Simulation summary

r²SCAN run on cubic yttrium gallium nitride (YGa₃N₄) (Pm3̄m, #221) finished: shear modulus (Hill average) = 119.2 GPa, Young's modulus (Hill average) = 295.9 GPa, elastic constant C11 = 294.7 GPa, elastic constant C12 = 138.4 GPa, elastic constant C44 = 158.1 GPa
PBE run on cubic calcium zinc oxide (Ca₃ZnO₄) (Pm3̄m, #221) finished: shear modulus (Hill average) = 73.21 GPa, Young's modulus (Hill average) = 180.6 GPa, energy relative to the Imm2 structure = -20.70 meV/atom, Poisson's ratio (Hill average) = 0.233, longitudinal speed of sound in a polycrystal = 7.335 km/s
revPBE run on B1 ScN finished: shear modulus (Hill average) = 149.6 GPa, Young's modulus (Hill average) = 355.8 GPa, elastic constant C11 = 366.2 GPa, elastic constant C12 = 102.8 GPa, elastic constant C44 = 162.9 GPa, Poisson's ratio (Hill average) = 0.189
MACE-MPA-0 (machine-learned potential) run on monoclinic lanthanum yttrium lutetium oxide (La₂YLuO₆) (P2₁/c, #14) finished: shear modulus (Hill average) = 63.74 GPa, Young's modulus (Hill average) = 165.8 GPa
PET-MAD-S 1.6 (machine-learned potential) run on wurtzite InP finished: shear modulus (Hill average) = 29.77 GPa, Young's modulus (Hill average) = 77.51 GPa, elastic constant C11 = 108.0 GPa, elastic constant C12 = 49.77 GPa, elastic constant C13 = 35.67 GPa, elastic constant C33 = 128.8 GPa; vs experiment: InP (F-43m): shear modulus = 34.3 GPa (isotropic average of measured elastic constants); InP (zincblende, F-43m): Young's modulus = 93.8 GPa (isotropic polycrystal average)
PET-OMat-S (machine-learned potential) run on tetragonal niobium vanadium oxide (NbVO₄) (I4₁md, #109) finished: shear modulus (Hill average) = 76.34 GPa, Young's modulus (Hill average) = 202.4 GPa, elastic constant C11 = 405.0 GPa, elastic constant C12 = 28.49 GPa, elastic constant C13 = 133.8 GPa, elastic constant C33 = 346.1 GPa
SevenNet-0 (machine-learned potential) run on cubic cadmium scandium oxide (CdSc₂O₄) (Fd3̄m, #227) finished: shear modulus (Hill average) = 51.24 GPa, Young's modulus (Hill average) = 136.3 GPa, elastic constant C11 = 182.9 GPa, elastic constant C12 = 109.4 GPa, elastic constant C44 = 64.01 GPa, Poisson's ratio (Hill average) = 0.330
PET-OMat-S (machine-learned potential) run on diamond (C) finished: shear modulus (Hill average) = 493.2 GPa, Young's modulus (Hill average) = 1066 GPa, elastic constant C11 = 1000 GPa, elastic constant C12 = 136.3 GPa, elastic constant C44 = 538.9 GPa, Poisson's ratio (Hill average) = 0.081; vs experiment: shear modulus = 532.6 GPa (diamond, single crystal, GHz-ultrasonic interferometry), Young's modulus = 1000 GPa (diamond), C11 = 1076 GPa (diamond, single crystal, 298 K, adiabatic), C12 = 124.5 GPa (diamond, 300 K), C44 = 577.4 GPa (diamond, single crystal, Brillouin scattering), Poisson's ratio = 0.068 (diamond, from Voigt-averaged single-crystal constants)
PET-OMat-S (machine-learned potential) run on orthorhombic rhenium manganese indium carbide (Re₃Mn₃In₂C₂) (Pmmm, #47) (remark: not the ground state) finished: shear modulus (Hill average) = 81.54 GPa, Young's modulus (Hill average) = 207.4 GPa, energy relative to the P4mm order = -21.82 meV/atom
PET-OMat-S (machine-learned potential) run on monoclinic intermetallic NiPd (C2/m, #12) finished: shear modulus (Hill average) = 56.96 GPa, Young's modulus (Hill average) = 154.4 GPa, Poisson's ratio (Hill average) = 0.355, longitudinal speed of sound in a polycrystal = 4.937 km/s, transverse speed of sound in a polycrystal = 2.339 km/s, elastic Debye temperature = 331.8 K
PET-OMAD-S (machine-learned potential) run on IrAl3 (Pmm2) finished: shear modulus (Hill average) = 58.44 GPa, Young's modulus (Hill average) = 155.3 GPa, Poisson's ratio (Hill average) = 0.329, longitudinal speed of sound in a polycrystal = 5.384 km/s, transverse speed of sound in a polycrystal = 2.718 km/s, elastic Debye temperature = 373.5 K
PET-OMat-S (machine-learned potential) run on monoclinic manganese iron cobalt boride (MnFe₂CoB₂) (Cm, #8) finished: shear modulus (Hill average) = 124.1 GPa, Young's modulus (Hill average) = 303.1 GPa, Poisson's ratio (Hill average) = 0.221, longitudinal speed of sound in a polycrystal = 6.734 km/s, transverse speed of sound in a polycrystal = 4.029 km/s, elastic Debye temperature = 639.3 K
LDA run on InAl2P3 (P3m1) finished: shear modulus (Hill average) = 41.61 GPa, Young's modulus (Hill average) = 106.9 GPa, elastic constant C11 = 145.5 GPa, elastic constant C12 = 54.76 GPa, elastic constant C13 = 46.01 GPa
PET-OMat-S (machine-learned potential) run on orthorhombic intermetallic MnFe₂Pt₂Co₇ (Pmm2, #25) finished: shear modulus (Hill average) = 66.94 GPa, Young's modulus (Hill average) = 175.2 GPa, Poisson's ratio (Hill average) = 0.308, longitudinal speed of sound in a polycrystal = 4.649 km/s, transverse speed of sound in a polycrystal = 2.448 km/s, elastic Debye temperature = 355.9 K
SevenNet-l3i5 (machine-learned potential) run on rhombohedral hafnium aluminum carbide (Hf₅Al₂C₃) (R3̄m, #166) finished: shear modulus (Hill average) = 73.50 GPa, Young's modulus (Hill average) = 187.9 GPa, elastic constant C11 = 254.3 GPa, elastic constant C12 = 100.6 GPa, elastic constant C13 = 90.61 GPa, elastic constant C33 = 208.1 GPa
PBE+D3(BJ) run on monoclinic ordered AsSbS₁.₅Te₁.₅ (C2/m, #12) finished: shear modulus (Hill average) = 25.92 GPa, Young's modulus (Hill average) = 63.29 GPa